formula, space group, case, functional, remark, result, measured
TiV3O8, P1, -, r2SCAN+U, -, theoretical band gap 0.37 eV, -
cubic FeSi64, P-43m, -, r²SCAN, -, bulk modulus K 98 GPa, -
tetragonal Ba2CaCu2, P4/mbm, -, r²SCAN, "metallic, and in good metals electrons carry most of the heat", ratio of bulk modulus to shear modulus 2.02; longitudinal speed of sound 2.84 km s⁻¹; shear-wave speed cs 1.55 km s⁻¹; Debye velocity 1.73 km s⁻¹; Debye temperature (ΘD) 159 K; amorphous limit of the lattice thermal conductivity 0.32 W/m·K, -
tetragonal Sc5IrGa2, I4/mcm, -, r²SCAN, -, volume per atom 20.1 A^3/atom, -
orthorhombic CaV2O5, Cmcm, -, r2SCAN+U, -, "maximum integrated spin magnetization within an atomic sphere 0.71 Bohr magnetons; average spin splitting in the highest 1 eV of occupied states 0.003 eV; mean spin-splitting energy over the first 1 eV of the unoccupied bands 0.004 eV; altermagnetic stabilisation energy, min E_other − min EAM 0.0 meV per magnetic atom", -
FeRh5, Cmmm, -, r²SCAN, -, mean Fe Bader volume 9.9 Å^3; mean Rh Bader volume 14.3 Å^3, -
CdTcCl6, P-31m, -, r2SCAN+rVV10, -, avg. Bader charge (Cd) 1.22 e; avg. Bader charge (Tc) 1.71 e; avg. Bader charge (Cl) -0.49 e, -
C17H17ClN2O3, P-1, -, r2SCAN+rVV10, -, formation energy per atom -0.17 eV per atom, -
triclinic NaAmP2S6, P-1, -, HSE06, -, theoretical lowest direct bandgap 1.75 eV, -
CaCd3O4, Pm-3m, -, HSE06, -, theoretical lowest direct bandgap 2.42 eV; theoretical SOC-corrected band gap 1.21 eV, -
BiMn3(BO3)4, C2, -, HSE06, -, maximum absolute local magnetic moment on Mn (atomic-sphere integration) 3.34 Bohr magnetons, -
triclinic C23H34O3, P1, -, r2SCAN+rVV10, -, distance to the convex hull 109 meV per atom; cohesive energy 4.62 eV per atom; theoretical density 1.27 g/cm^3, -
NASICON-type Na4Fe2(PO4)3, -, -, r2SCAN+U, -, volume per atom 11.7 A^3/atom, "volume 11.73 Å³/atom (293 K, diffraction)"
tetragonal Mg2Ru5AlP2, P4/mbm, 99Ru Mössbauer spectroscopy, r²SCAN, -, average Mössbauer isomer shift (IS) referenced to ruthenium metal -0.48 mm/s, -
monoclinic Tl3RhPa2Se6, C2/m, -, r2SCAN+rVV10, -, volume per atom 25.4 A^3/atom, -
tetragonal CrMn2GaC, P4/mmm, -, r²SCAN, -, shear modulus G 96.5 GPa; Young's modulus 237 GPa; Poisson's coefficient ν 0.23; theoretical density 6.66 g/cm^3; bulk modulus under hydrostatic loading 146 GPa; Ranganathan–Ostoja-Starzewski anisotropy index 0.38, -